Calculated properties

crystal  space group  case  method  result  experiment
ordered Sn₀.₂₅Si₀.₇₅O₂  No. 12  +0.5% biaxial strain in the (100) plane  WC  mean electron effective mass 0.37 m_e  -
Mo₃Ti₂NbN₆  No. 156  at 7.5 GPa  GGA-PBE  change in volume -2.287 %  -
HfMg₂GeO₆  No. 146  -  RPBE  mean electron effective mass 0.52 m_e  -
KLiNb2O6  R32  -  SevenNet-l3i5 (machine-learned potential)  formation energy -2.38 eV/atom  -
Au  Fm-3m  -  GGA-PBEsol  density of states within about 0.2 eV of the Fermi level 0.281 states/eV per atom; mean Fermi velocity 13.44 10⁵ m/s; shear modulus (Hill average) 24.44 GPa; Young's modulus (Hill average) 70.06 GPa; Poisson's ratio (Hill average) 0.434; longitudinal speed of sound in a polycrystal 3.290 km/s  shear modulus = 27 GPa (polycrystal, pure, annealed), Young's modulus = 78 GPa (293 K), Poisson's ratio = 0.42, longitudinal speed of sound = 3240 m/s (293 K, hard drawn)
beta-HgS  F-43m  -  PET-OMat-S+D3(BJ) (machine-learned potential)  shear modulus (Hill average) 16.86 GPa; Young's modulus (Hill average) 45.99 GPa; elastic constant C11 68.06 GPa; elastic constant C12 50.22 GPa; elastic constant C44 25.79 GPa; Poisson's ratio (Hill average) 0.363  C11 = 81.3 GPa (β, 300 K), C12 = 62.2 GPa (cubic), C44 = 26.4 GPa (cubic)
ordered Hf₀.₂₅Ti₀.₇₅N  No. 65  +1% biaxial strain in the (100) plane  GFN1-xTB (tight binding)  volume 9.5 Å³/atom  -
Tb2EuZn11  Immm  -  PBE+U  formation energy -0.31 eV/atom  -
Hf₂ZrBa₃O₉  No. 123  on the lattice of Ba3ZrTi2O9  HSE  calculated band gap 5.10 eV  -
Y₃Si₂F  No. 115  -  PET-MAD-S 1.6 (machine-learned potential)  formation energy -1.24 eV/atom  -
CoAgSi2  Pmn21  -  r²SCAN  density of states within about 0.2 eV of the Fermi level 0.368 states/eV per atom  -
ilmenite-type ZnGeO₃  No. 148  -1% biaxial strain in the (10-10) plane  rigid-ion Morse (force field)  energy relative to the unstrained cell 2.251 meV/atom; mean in-plane stress, positive in tension -3.759 GPa  -